First-principles data

rhombohedral Pb$_{3}$S$_{5}$SnZn (space group R3m, rhombohedral) / HSE06 hybrid DFT / calculated bandgap 0.72 eV
hexagonal C$_{2}$N$_{2}$V$_{3}$W (space group P$\bar{6}$m2, hexagonal) / DFT (PBEsol) / formation energy -0.58 eV atom⁻¹
trigonal ordered AgCl$_{0.5}$I$_{0.5}$ (space group P3m1, trigonal) / GFN1-xTB (tight binding) / harmonic average of the effective mass of holes over crystal directions 0.923 m₀ / G$_{Hill}$ 6.98 GPa / E$_{Hill}$ 19.75 GPa / C$_{11}$ 50.11 GPa / C$_{12}$ 34.18 GPa
trigonal NbTaZr (space group P3m1, trigonal), -1.2% (0001) biaxial strain / DFT (PBEsol) / R(589 nm) 58.26 % / index of refraction at 589 nm 2.249 / optical extinction coefficient at a wavelength of 589 nm 3.316 / index of refraction at 193 nm 0.940 / optical extinction coefficient at a wavelength of 193 nm 2.798
monoclinic FeMn$_{2}$Ni$_{6}$ (space group C2/m, monoclinic) / DFT (PBEsol) / formation energy 0.00 eV atom⁻¹
trigonal Mn$_{2}$O$_{8}$Sr (space group P$\bar{3}$m1, trigonal) / DFT-LDA (remark: doubtful: it includes the strain energy of another functional's geometry) / formation energy -1.87 eV atom⁻¹
monoclinic ordered Cd$_{0.4}$Hg$_{0.6}$S$_{0.4}$Te$_{0.6}$ (space group Cm, monoclinic) / r2SCAN meta-GGA / average distance from the Hg site to its 4 nearest neighbors 2.754 Å
rhombohedral CsSe$_{2}$Sm (space group R$\bar{3}$m, rhombohedral) / HSE06 hybrid DFT / D(E) averaged from about 0.2 eV below to about 0.2 eV above E$_{F}$ 0.742 states/eV per atom / near-E$_{F}$ spin polarization 99.00 % / largest local magnetic moment (spin contribution) 5.412 μB
orthorhombic HfPRh (space group Pnma, orthorhombic) / r2SCAN meta-GGA / unit cell dimension a 6.451 Å / unit cell dimension b 3.768 Å / c-axis lattice parameter 7.377 Å / volumetric mass density 11.57 g/cc / mean nearest-neighbor separation 2.502 Å / minimum distance from Rh to its nearest neighbors 2.419 Å
triclinic H$_{7}$N$_{3}$O$_{2}$Sn$_{2}$ (space group P$\bar{1}$, triclinic) / DD-PBE0 / calculated direct band gap 5.141 eV
tetragonal FeRhRu$_{2}$ (space group I$\bar{4}$m2, tetragonal) / v2-sregTM (remark: not the ground state) / D(E) averaged from about 0.2 eV below to about 0.2 eV above E$_{F}$ 1.103 states/eV per atom / Fermi-surface average of v$_{F}$ 3.759 10⁵ m/s / near-E$_{F}$ spin polarization 12.93 % / largest local magnetic moment (spin contribution) 2.375 μB
BaMgAsH (space group P4/nmm) / PBEsol+D3 / harmonic average of the effective mass of holes over crystal directions 0.374 m₀ / G$_{Hill}$ 28.04 GPa / E$_{Hill}$ 68.23 GPa / C$_{11}$ 100.1 GPa / C$_{12}$ 15.35 GPa
Cu2Sb-type MnAlGe (space group P4/nmm), -0.75% biaxial strain in the (001) plane / DFT (PBEsol) / net magnetization 0.60 Bohr magnetons per atom; vs expt.: unstrained MnAlGe (Cu2Sb type, P4/nmm): saturation moment per atom 0.567 μB (spontaneous moment)
rhombohedral Co$_{3}$Ni (space group R$\bar{3}$m, rhombohedral), +3% (0001) biaxial strain / AM05 / D(E) averaged from about 0.2 eV below to about 0.2 eV above E$_{F}$ 1.185 states/eV per atom / Fermi-surface average of v$_{F}$ 2.822 10⁵ m/s / near-E$_{F}$ spin polarization -72.87 % / largest local magnetic moment (spin contribution) 1.640 μB / E(ε) − E(0) 30.04 meV/atom / average in-plane stress (tensile positive) 14.38 GPa
tetragonal CFeLaN (space group P4/nmm, tetragonal), pressure: 15 GPa / OFR2 / V/N 11.3 A^3/atom
AgCu3S2 (space group R-3m) / PET-OMAD-S (machine-learned potential) / C$_{11}$ -9.52 GPa / C$_{12}$ 214.0 GPa / C$_{13}$ 61.95 GPa / C$_{33}$ 85.92 GPa / C$_{44}$ -21.84 GPa
tetragonal Cu$_{2}$MnNi$_{5}$ (space group I4/mmm, tetragonal), pressure: 4 GPa / MACE-MPA-0 (machine-learned potential) / V/N 11.2 A^3/atom
tetragonal CoMn (space group P4/mmm, tetragonal) / rSCAN (remark: not the ground state) / D(E) averaged from about 0.2 eV below to about 0.2 eV above E$_{F}$ 0.785 states/eV per atom / Fermi-surface average of v$_{F}$ 3.707 10⁵ m/s / near-E$_{F}$ spin polarization -52.66 % / largest local magnetic moment (spin contribution) 3.336 μB
monoclinic ordered MoS$_{0.5}$Se$_{1.5}$ (space group Cm, monoclinic) / HSE06+D3 / energy difference ΔE with respect to the P21/m ordered configuration 4.137 meV/atom
monoclinic CdO$_{7}$Si$_{2}$Zr (space group C2, monoclinic), -1.5% axial strain in the [100] direction / DFT-LDA / conduction-band effective mass 0.55 m₀
orthorhombic Ca$_{2}$GeO$_{4}$ (space group Ama2, orthorhombic) / MACE-MPA-0 (machine-learned potential) / V/N 14.0 A^3/atom; vs expt.: Ca2GeO4 (Pnma): volume 14.46 Å³/atom (295 K, diffraction)
monoclinic ordered Mg$_{0.25}$Hg$_{0.25}$Zn$_{0.375}$Cd$_{0.125}$S (space group Pm, monoclinic) / r2SCAN meta-GGA / strong-absorption onset (α = 10 μm⁻¹) 3.224 eV / R(589 nm) 19.63 % / index of refraction at 589 nm 2.572 / optical extinction coefficient at a wavelength of 589 nm 0.202 / index of refraction at 193 nm 2.499 / optical extinction coefficient at a wavelength of 193 nm 1.327
orthorhombic NpPt (space group Cmcm, orthorhombic) / optB88-vdW / net magnetization 1.93 Bohr magnetons per atom
monoclinic Br$_{2}$IOTa (space group C2/m, monoclinic) / MACE-MPA-0+D3(BJ) (machine-learned potential) / V/N 27.6 A^3/atom